Q: What does DFT-r2SCAN give for the (11-20) surface of MgGeSb2 (P3m1) (4.4 Å film)?
A: The ionisation energy is 5.30 eV.

Task: estimate the DFT-r2SCAN result for BaLaNO(11-20) surface (R3m, No. 160) (t_film = 9.4 Å).
Answer: ionisation energy 2.18 eV

Q: What does DFT-HSE06 give for the (010) surface of In2TeMoO8 (Cmmm) (10.4 Å film)?
A: The ionisation energy is 5.81 eV.

Task: estimate the DFT-HSE06 result for Ta incorporated on the Hf sublattice in a sheet of HfSHBr (1 out of 9) (remark: doubtful).
Answer: ionisation energy 5.47 eV

Task: estimate the r²SCAN+D3(BJ) result for the (001) surface of SnO2 (Pnma) (5.6 Å film).
Answer: ionisation energy 8.22 eV
Measurements on SnO2 (rutile, P42/mnm) find an ionisation energy of 8.5 eV.

Task: estimate the r²SCAN+rVV10 result for a sheet of stannous sulfide (Cmc21, No. 36) (3-layer-thick film).
Answer: ionisation energy 4.83 eV
Experimentally, SnS (Pnma) has an ionisation energy of 4.71 eV (single crystal, 300 K, XPS).

Q: What does DFT-PBEsol give for Bi3InSe6(100) surface (Cmc21, No. 36) (t_film = 11.5 Å)?
A: The ionisation energy is 5.03 eV.

Q: What does LAK give for PbSn2S2Se(110) surface (Cmc21, No. 36) (t_film = 17.0 Å) (remark: doubtful: the cells may differ in a second way, such as a distortion that only some of them made, so their differences needn't come from the stated change)?
A: The ionisation energy is 4.67 eV.

Task: estimate the DFT-PBEsol result for potassium chloroaurate(001) surface (P21/c, No. 14) (t_film = 6.0 Å).
Answer: ionisation energy 6.72 eV

Q: What does DFT-HSE06 give for Ba2MgF6(100) surface (I4/mmm, No. 139) (t_film = 4.0 Å)?
A: The ionisation energy is 9.49 eV.

Q: What does DFT-HSE06 give for the (010) surface of Cd3Zn2SeTe4 (Imm2) (4.4 Å film)?
A: The ionisation energy is 5.77 eV.

Task: estimate the DFT-HSE06 result for the (110) surface of BSi2As (I-42d) (3.6 Å film).
Answer: ionisation energy 5.11 eV

Task: estimate the DFT-r2SCAN result for the (110) surface of SrHN (I4mm) (15.9 Å film).
Answer: ionisation energy 2.36 eV

Q: What does DFT-PBEsol give for In2Te(110) surface (C2/m, No. 12) (t_film = 8.2 Å)?
A: The ionisation energy is 4.49 eV.

Task: estimate the DFT-HSE06 result for GaSiO3(11-20) surface (P-31m, No. 162) (t_film = 9.4 Å).
Answer: ionisation energy 8.19 eV

Q: What does DFT-PBEsol give for Sr4SSe3(010) surface (P2/c, No. 13) (t_film = 8.7 Å)?
A: The ionisation energy is 4.24 eV.

Task: estimate the vdW-DF2 result for lutetium digermanate(110) surface (C2/m, No. 12) (t_film = 10.7 Å).
Answer: ionisation energy 7.01 eV

Task: estimate the MS0 result for Ra2CaSeO6(110) surface (Fm-3m, No. 225) (t_film = 11.7 Å).
Answer: ionisation energy 5.02 eV

Q: What does EV93 give for Ga2AsBi(110) surface (I-42d, No. 122) (t_film = 14.9 Å)?
A: The ionisation energy is 4.06 eV.

Q: What does DFT (LDA) give for Sr2CdPAs(110) surface (Cmc21, No. 36) (t_film = 12.6 Å)?
A: The ionisation energy is 3.10 eV.

Task: estimate the vdW-DF result for CuGa2AsSe2(010) surface (Cmc21, No. 36) (t_film = 3.4 Å).
Answer: ionisation energy 5.16 eV

Task: estimate the mBEEF result for KTlO2(11-20) surface (R-3m, No. 166) (t_film = 3.4 Å).
Answer: ionisation energy 4.81 eV

Q: What does mTASK give for a sheet of Ga4TeSeS2 (Pm, No. 6) (1L) (remark: doubtful)?
A: The ionisation energy is 5.39 eV.

Task: estimate the DFT-PBEsol result for Rb2ZrCl2I4(001) surface (C2/m, No. 12) (t_film = 6.4 Å).
Answer: ionisation energy 5.86 eV

Q: What does HISS+SOC give for Cd3S2Te(100) surface (Imm2, No. 44) (t_film = 6.4 Å)?
A: The ionisation energy is 6.39 eV.

Task: estimate the TASK result for NaCNS(110) surface (Pnma, No. 62) (t_film = 9.6 Å).
Answer: ionisation energy 5.57 eV

Task: estimate the HLE16 result for CuAlSSe(010) surface (Cc, No. 9) (t_film = 11.5 Å).
Answer: ionisation energy 7.07 eV

Q: What does DFT-HSE06 give for Ce incorporated on the Th sublattice in a sheet of Th2S2SeH2 (x_Ce = 12.5%) (remark: doubtful)?
A: The ionisation energy is 7.87 eV.

Q: What does DFT-r2SCAN give for a sheet of HfSSe (C2/m, No. 12) (1L)?
A: The ionisation energy is 6.12 eV.

Task: estimate the TASK result for a sheet of W2SeTe3 (P2/m, No. 10) (1L) (remark: doubtful).
Answer: ionisation energy 4.84 eV

Q: What does DFT (LDA) give for Ca2ZnN2(100) surface (I4/mmm, No. 139) (t_film = 3.6 Å)?
A: The ionisation energy is 2.00 eV.

Task: estimate the DFT-HSE06 result for CsAuSe3(001) surface (C2/c, No. 15) (t_film = 7.1 Å).
Answer: ionisation energy 5.35 eV